DFT results

We ran optPBE-vdW on CaIrNi (Imma, no. 74) and found that its reflectance at 589 nm is 64.73 %, its refractive index at 589 nm is 2.240, its extinction coefficient at 589 nm is 3.861, its refractive index at 193 nm is 1.337 and its extinction coefficient at 193 nm is 1.810. When C₂H₈FN₄O₄P (Cc, no. 9) (-1.6% uniaxial strain along [001]) is calculated with HSE06+D3, the lattice constant a is 6.570 Å, the lattice constant b is 6.996 Å, the lattice constant c is 16.05 Å, the density is 1.835 g/cm³, the mean distance to the nearest neighbour is 1.151 Å and the shortest distance from P to its first shell of neighbours is 1.482 Å. In experiments on C2H8FN4O4P (Cc), a = 6.657, b = 6.995, c = 16.288 Å (single crystal, 119.8 K, single-crystal X-ray diffraction, on the paper's own axes). When VPt₃Se₄Te₄ (P3m1, no. 156) (spins ferromagnetic) is calculated with DFT (LDA), the magnetic moment is 0.1 μB/atom. When Ta₂InSe₂S₂ (Cc, no. 9) (Cc order with 57% unlike pairs) is calculated with DFT (PBEsol), the density of states within about 0.4 eV of the Fermi level is 0.392 states/eV per atom and the energy relative to the Imm2 order is 6.874 meV/atom. We ran BEEF-vdW on InCr4NiSe8 (F-43m) (+2.25% uniaxial strain along [001]) (remark: doubtful) and found that its magnetic moment is 0.8 μB/atom. When Zr₄FeNiSb₂ (Pm, no. 6) is calculated with DFT (PBEsol), the density of states within about 0.2 eV of the Fermi level is 0.796 states/eV per atom. When Ag₂HgSiS₄ (Pmn2₁, no. 31) is calculated with evGW0@r2SCAN, the computed smallest direct gap is 1.686 eV and the median energy of the optical transitions is 6.540 eV. When InPbBi (Cm, no. 8) is calculated with DFT (PBEsol), the volume is 30 Å³/atom. We ran DFT (r2SCAN) on YbFCl (P4/nmm, no. 129) (at 3 GPa) (remark: doubtful: two programs disagree under PBEsol) and found that its volume is 15 Å³/atom. We ran hybrid DFT (HSE06) on Lu2ScNbO7 (Cmcm) and found that its computed smallest direct gap is 4.315 eV. When Mn2RuZnC (P4/mmm) is calculated with DFT (PBEsol) (remark: not the ground state), the magnetic moment is 0.8 μB/atom. We ran DFT (PBEsol) on Y₆IrO₁₂ (R-3, no. 148) and found that its magnetic moment is 0.2 μB/atom.